DFT results

Q: What does HSE give for Sr$_{3}$Tm$_{2}$O$_{6}$ [R$\bar{3}$c] (remark: 4f moments left out)?
A: The magnetization M is 0.00 μB per atom.

Task: estimate the r²SCAN result for MnSbO$_{3}$(OH) [P2$_{1}$].
Answer: theoretical energy gap 0.29 eV

Task: estimate the r²SCAN result for UOF [P4/nmm].
Answer: largest local moment 2.39 μB, magnetization 0.00 T and energy by which FM order is favored over the best competing order -93 meV per magnetic atom

Q: What does r2SCAN+U give for ZnNiO$_{2}$ [P4/mmm]?
A: The mass per unit volume is 6.87 g/cm³ and the decomposition energy ΔE$_{d}$ (compound minus competing phases) is 54 meV atom⁻¹.

Task: estimate the PBEsol+U+V result for Sr$_{2}$CoO$_{4}$ [Ama2] (element: Co).
Answer: mean linear-response U 6.80 eV, mean extended Hubbard parameter V for metal–ligand pairs (linear response) 1.82 eV and fraction of d character at the top of the valence band in PBEsol+U+V 10 %

Task: estimate the r²SCAN result for Cs2Pb2O5 [C2/m] (remark: the crystal is unstable).
Answer: ΔE for O$_{2}$ release -2.94 eV per molecule

Task: estimate the r²SCAN result for Sc2Pb [P63/mmc].
Answer: magnetization M 0.64 μB per atom

Task: estimate the r²SCAN result for Cs$_{3}$NiO$_{3}$ [C2/m] (remark: the magnetic order is undecided).
Answer: largest local moment 1.78 μB, magnetization 0.00 T and energy by which FM order is favored over the best competing order -1 meV per magnetic atom

Task: estimate the diffusion Monte Carlo on cohesion (with LDA's fixed nodes, against r2SCAN+rVV10) result for RbClF$_{2}$ [I4/mcm].
Answer: change in cohesive energy on going from DFT to diffusion QMC -0.21 eV atom⁻¹

Q: What does r²SCAN give for LiScS$_{2}$ [I4$_{1}$/amd]?
A: The bulk modulus is 65 GPa.

Q: What does DD-RSH-CAM with spin-orbit coupling give for hexagonal Y$_{2}$O$_{2}$S [P$\bar{3}$m1]?
A: The theoretical smallest vertical gap relative to the band gap E$_{g}$, both from DD-RSH-CAM is 0.18 eV.

Task: estimate the r²SCAN result for NaBaFe$_{2}$O$_{6}$ [P4/mmm].
Answer: ΔE$_{f}$ -1.75 eV atom⁻¹

Task: estimate the PBE0 result for AlO(OH) [Cm].
Answer: V/N 7.2 Å^3/atom
In the lab, AlO(OH) (Pnma) shows a volume of 7.38 Å³/atom (diffraction).

Q: What does PET-OMat, harmonic (on a structure that the potential relaxed and DFT didn't) give for Na$_{2}$CoH$_{5}$ [P4/mmm]?
A: The MLIP-predicted lowest ω$_{opt}$(Γ) (< 0 if imaginary) is 113 cm⁻¹, the MLIP highest zone-center phonon frequency without the non-analytical correction is 1779 cm⁻¹, the phonon ω$_{min}$ over cell-doubling q (ML potential, < 0 if imaginary) is 46 cm⁻¹, the wavenumber of the largest imaginary mode from a machine-learned force field (written as negative, 0 if absent) is 0 cm⁻¹, the maximum phonon frequency (machine-learning potential) is 1968 cm⁻¹ and the mean phonon frequency ⟨ω⟩ (MLIP) is 686 cm⁻¹.

Task: estimate the r²SCAN result for FePd2Au [P4/mmm].
Answer: magnetization M 0.00 μB per atom

Q: What does DD-r2SCANH with spin-orbit coupling give for Y2Hf2O7 [Amm2]?
A: The theoretical energy gap is 5.37 eV.

Q: What does GGA-PBE give for TmNiAl$_{2}$ [Cmcm]?
A: The V/N is 17.4 Å^3/atom.

Q: What does r²SCAN give for K2PbO3 [P63/mcm]?
A: The ε$_{∞}$ (r2SCAN) is 4.03.

Task: estimate the optB86b-vdW result for CuSnF6 [P-1].
Answer: ΔE$_{f}$ -2.18 eV atom⁻¹

Task: estimate the the RPA on formation and cohesion (on PBE's orbitals) result for RhIrAl$_{2}$ [Fm$\bar{3}$m].
Answer: ΔE$_{f}$^RPA -1.04 eV atom⁻¹ and cohesive energy in the random-phase approximation 5.79 eV atom⁻¹

Q: What does r2SCAN+rVV10 give for SbOCl [P4/nmm]?
A: The magnetization M is 0.00 μB per atom.

Q: What does vdW-DF3-opt2 give for KCdCl$_{3}$ [R$\bar{3}$m]?
A: The ΔE$_{f}$ is -1.57 eV atom⁻¹.
As measured, KCdCl3 (Pnma) has a formation enthalpy of -844.7 kJ/mol, or -1.751 eV/atom (298 K, quoted from Glushko's handbook).

Q: What does r2SCAN+U+rVV10 give for KMnO2 [Cm]?
A: The largest local moment is 3.33 μB, the magnetization is 0.00 T and the energy by which FM order is favored over the best competing order is -43 meV per magnetic atom.

Task: estimate the r²SCAN result for BiGa3S6 [R3].
Answer: V/N 25.3 Å^3/atom

Q: What does r²SCAN give for β-U$_{2}$N$_{3}$?
A: The magnetization M is 0.60 μB per atom.

Task: estimate the HSE result for Tl$_{2}$HfO$_{2}$F$_{2}$ [P$\bar{3}$m1].
Answer: theoretical E$_{g}$ (direct) 2.63 eV, mass per unit volume 8.77 g/cm³ and decomposition energy ΔE$_{d}$ (compound minus competing phases) 270 meV atom⁻¹

Task: estimate the r²SCAN result for MnBe2B2 [Immm].
Answer: mass per unit volume 3.94 g/cm³, decomposition energy ΔE$_{d}$ (compound minus competing phases) 267 meV atom⁻¹, crystal binding energy relative to isolated atoms 4.62 eV atom⁻¹ and DOS at the Fermi level 0.20 per eV per atom

Task: estimate the r2SCAN+rVV10 result for LuBiSe$_{3}$ [P2$_{1}$/m].
Answer: mass per unit volume 7.16 g/cm³, decomposition energy ΔE$_{d}$ (compound minus competing phases) 20 meV atom⁻¹ and crystal binding energy relative to isolated atoms 4.29 eV atom⁻¹

Q: What does GGA-PBE give for Cs2NaLaI6 [P21/c]?
A: The mass per unit volume is 3.98 g/cm³, the decomposition energy ΔE$_{d}$ (compound minus competing phases) is -7 meV atom⁻¹ and the crystal binding energy relative to isolated atoms is 2.99 eV atom⁻¹.
In the lab, Cs2NaLaI6 (elpasolite) shows a density of 4.2 g/cm³ (approximate value, Ce-doped).

Task: estimate the r²SCAN result for LaIrPt [P2$_{1}$3].
Answer: V/N 23.8 Å^3/atom

Task: estimate the r²SCAN result for Co$_{6}$RhPd [P$\bar{6}$m2].
Answer: theoretical energy gap 0.00 eV

Q: What does HSE give for double perovskite Sr$_{2}$ZnTeO$_{6}$ [I4/m]?
A: The theoretical energy gap is 3.46 eV.
When Sr2ZnTeO6 (C2/m) is measured, the band gap is 4.14 eV (powder, 298 K, diffuse reflectance).